Task: estimate the PBEsol result for TiVC2 in P4/mmm.
Answer: lattice constant a 2.975 Å, lattice constant c 4.192 Å, density 5.500 g/cm³ and mean distance to the nearest neighbour 2.096 Å

In the lab, unstrained SnS2 (P-3m1) shows a density of 4.5 g/cm³ (288 to 298 K). In the lab, unstrained SnS2 (trigonal, P-3m1) shows a = 3.64, c = 5.87 Å.
Q: What does PBE+D3(BJ) give for 1T-tin disulfide (-1.5% [1-100] uniaxial strain)?
A: The lattice constant a is 3.630 Å, the density is 4.524 g/cm³, the mean distance to the nearest neighbour is 2.564 Å, the shortest distance from Sn to its first shell of neighbours is 2.564 Å and the longest distance from Sn to its first shell of neighbours is 2.584 Å.

As measured, unstrained Li3P (P63/mmc) has a = 4.229, c = 7.557 Å (167 K, diffraction).
Q: What does PBEsol give for hexagonal lithium phosphide in P63/mmc (+1% (11-20) biaxial strain) (remark: doubtful)?
A: The lattice constant a is 4.227 Å, the lattice constant c is 7.576 Å, the mean distance to the nearest neighbour is 2.470 Å, the shortest distance from Li to its first shell of neighbours is 2.428 Å and the longest distance from Li to its first shell of neighbours is 2.764 Å.

Measurements on SrTe (Fm-3m) find a = 6.66 Å (NaCl type, 298 K) and a density of 4.83 g/cm³ (rock-salt).
Task: estimate the PBEsol result for rock-salt SrTe in Fm-3m.
Answer: lattice constant a 6.606 Å, density 4.958 g/cm³, mean distance to the nearest neighbour 3.303 Å, shortest distance from Sr to its first shell of neighbours 3.303 Å and longest distance from Sr to its first shell of neighbours 3.303 Å

In experiments on unstrained SiC (moissanite (hexagonal), P63mc), the density is 3.2 g/cm³.
Q: What does rev-vdW-DF2 give for silicon carbide in P-6m2 (-1% (0001) biaxial strain)?
A: The lattice constant a is 3.071 Å, the lattice constant c is 6.631 Å, the density is 2.459 g/cm³, the mean distance to the nearest neighbour is 1.773 Å, the shortest distance from Si to its first shell of neighbours is 1.773 Å and the longest distance from Si to its first shell of neighbours is 1.773 Å.

Task: estimate the PBEsol result for ScAlN2 in P-4m2.
Answer: lattice constant a 3.251 Å, lattice constant c 4.644 Å, density 3.382 g/cm³, mean distance to the nearest neighbour 1.966 Å, shortest distance from Sc to its first shell of neighbours 2.067 Å and longest distance from Sc to its first shell of neighbours 2.067 Å

In the lab, Mg2Sn (antifluorite, Fm-3m) at ambient pressure shows a density of 3.53 g/cm³. In the lab, Mg2Sn (β, fcc, Fm-3m) at ambient pressure shows a = 6.8 Å.
Q: What does PBEsol give for antifluorite magnesium stannide (2 GPa)?
A: The lattice constant a is 6.652 Å, the density is 3.776 g/cm³, the mean distance to the nearest neighbour is 2.880 Å, the shortest distance from Sn to its first shell of neighbours is 2.880 Å, the longest distance from Sn to its first shell of neighbours is 2.880 Å and the change in volume is -4.127 %.

Experimentally, MgMoN2 (P63/mmc) has a = 2.924 Å (powder XRD).
Q: What does PBEsol give for MgMoN2 in P63/mmc?
A: The lattice constant a is 2.899 Å, the lattice constant c is 10.51 Å, the density is 6.440 g/cm³, the mean distance to the nearest neighbour is 2.118 Å, the shortest distance from Mo to its first shell of neighbours is 2.108 Å and the longest distance from Mo to its first shell of neighbours is 2.108 Å.

Measurements on AuSn (P63/mmc) find a = 4.322, c = 5.523 Å (NiAs type, 298 K) and a density of 11.6 g/cm³ (NiAs type).
Task: estimate the PBEsol result for delta-AuSn.
Answer: lattice constant a 4.336 Å, lattice constant c 5.534 Å, density 11.63 g/cm³ and mean distance to the nearest neighbour 2.814 Å

As measured, NiSi2 (Fm-3m) has a = 5.406 Å (cubic Fm-3m, diffraction) and a density of 4.83 g/cm³.
Task: estimate the PBEsol result for NiSi2 in Fm-3m.
Answer: lattice constant a 5.389 Å, density 4.875 g/cm³, mean distance to the nearest neighbour 2.333 Å, shortest distance from Si to its first shell of neighbours 2.333 Å and longest distance from Si to its first shell of neighbours 2.333 Å

As measured, unstrained VAl3 (D0_22, I4/mmm) has a = 3.78, c = 8.33 Å.
Q: What does PBEsol give for D022 vanadium trialuminide (-0.8% [110] uniaxial strain)?
A: The lattice constant a is 3.724 Å, the lattice constant c is 8.257 Å, the density is 3.825 g/cm³, the mean distance to the nearest neighbour is 2.622 Å, the shortest distance from V to its first shell of neighbours is 2.622 Å and the longest distance from V to its first shell of neighbours is 2.780 Å.

Q: What does r²SCAN give for RuCoSi2 in P4/mmm?
A: The lattice constant a is 2.878 Å, the lattice constant c is 5.520 Å, the density is 7.853 g/cm³ and the mean distance to the nearest neighbour is 2.433 Å.

In experiments on Mg2Ge (Fm-3m), a = 6.38 Å (300 K) and the density is 3.09 g/cm³ (cubic).
Q: What does PBEsol give for cubic magnesium germanide?
A: The lattice constant a is 6.359 Å, the density is 3.131 g/cm³ and the mean distance to the nearest neighbour is 2.754 Å.

Experimentally, unstrained TaN (WC type, P-6m2) has a = 2.936, c = 2.886 Å. Experimentally, unstrained TaN (phase not stated) has a density of 13.7 g/cm³.
Task: estimate the r²SCAN result for theta-tantalum nitride (+3% [0001] uniaxial strain).
Answer: lattice constant a 2.922 Å, lattice constant c 2.971 Å, density 14.73 g/cm³, mean distance to the nearest neighbour 2.248 Å, shortest distance from Ta to its first shell of neighbours 2.248 Å and longest distance from Ta to its first shell of neighbours 2.248 Å

In the lab, SrZn2Sb2 (P-3m1) shows a = 4.5, c = 7.716 Å (diffraction).
Task: estimate the PBEsol result for SrZn2Sb2 in P-3m1.
Answer: lattice constant a 4.484 Å, lattice constant c 7.609 Å, density 5.789 g/cm³ and mean distance to the nearest neighbour 2.811 Å

When unstrained AlN (P63mc) is measured, a = 3.112, c = 4.982 Å (300 K). When unstrained AlN (wurtzite, P63mc) is measured, the density is 3.25 g/cm³ (300 K).
Task: estimate the PBEsol result for wurtzite aluminum nitride in P63mc (+0.75% [11-20] uniaxial strain).
Answer: lattice constant a 3.115 Å, lattice constant c 4.981 Å, density 3.236 g/cm³, mean distance to the nearest neighbour 1.894 Å, shortest distance from N to its first shell of neighbours 1.894 Å and longest distance from N to its first shell of neighbours 1.905 Å

Q: What does PBEsol give for Zr2TiN3 in P-3m1?
A: The lattice constant a is 3.147 Å, the lattice constant c is 7.675 Å, the density is 6.870 g/cm³ and the mean distance to the nearest neighbour is 2.206 Å.

Q: What does PBEsol give for B2PSb in P-4m2 (6 GPa)?
A: The lattice constant a is 3.384 Å, the lattice constant c is 4.854 Å, the density is 5.209 g/cm³, the mean distance to the nearest neighbour is 2.035 Å, the shortest distance from Sb to its first shell of neighbours is 2.190 Å and the longest distance from Sb to its first shell of neighbours is 2.190 Å.

Q: What does PBEsol give for GaAlBAs3 in P3m1 (+1% biaxial strain in the (11-20) plane)?
A: The lattice constant a is 3.818 Å, the lattice constant c is 9.571 Å, the density is 4.602 g/cm³, the mean distance to the nearest neighbour is 2.272 Å, the shortest distance from Al to its first shell of neighbours is 2.397 Å and the longest distance from Al to its first shell of neighbours is 2.461 Å.

Experiment gives unstrained ZnS (2H wurtzite, P63mc) a = 3.823, c = 6.256 Å (pure end member of linear composition fit). Experiment gives unstrained ZnS (wurtzite 2H, P63mc) a density of 4.09 g/cm³ (X-ray density).
Task: estimate the PBEsol result for wurtzite ZnS in P63mc (-0.75% biaxial strain in the (0001) plane).
Answer: lattice constant a 3.753 Å, lattice constant c 6.235 Å, density 4.256 g/cm³, mean distance to the nearest neighbour 2.309 Å, shortest distance from Zn to its first shell of neighbours 2.309 Å and longest distance from Zn to its first shell of neighbours 2.318 Å

Task: estimate the PBEsol result for AlBN2 in P3m1 (-2.25% uniaxial strain along [1-100]).
Answer: lattice constant a 2.808 Å, lattice constant c 4.675 Å, density 3.371 g/cm³, mean distance to the nearest neighbour 1.626 Å, shortest distance from N to its first shell of neighbours 1.518 Å and longest distance from N to its first shell of neighbours 1.889 Å

Q: What does PBEsol give for ScGaN2 in R-3m (16 GPa)?
A: The lattice constant a is 3.046 Å, the lattice constant c is 14.44 Å, the density is 6.127 g/cm³, the mean distance to the nearest neighbour is 2.117 Å, the shortest distance from Sc to its first shell of neighbours is 2.160 Å and the longest distance from Sc to its first shell of neighbours is 2.160 Å.

When AlCu (body-centered orthorhombic) is measured, the density is 5.13 g/cm³.
Task: estimate the PBEsol result for AlCu in R-3m.
Answer: lattice constant a 2.748 Å, lattice constant c 12.20 Å, density 5.654 g/cm³ and mean distance to the nearest neighbour 2.579 Å

As measured, InN (P63mc) has a = 3.548 Å (wurtzite, 298 K) and a density of 6.916 g/cm³ (wurtzite, X-ray density).
Task: estimate the PBEsol result for wurtzite indium nitride in P63mc.
Answer: lattice constant a 3.531 Å, lattice constant c 5.703 Å, density 6.947 g/cm³ and mean distance to the nearest neighbour 2.152 Å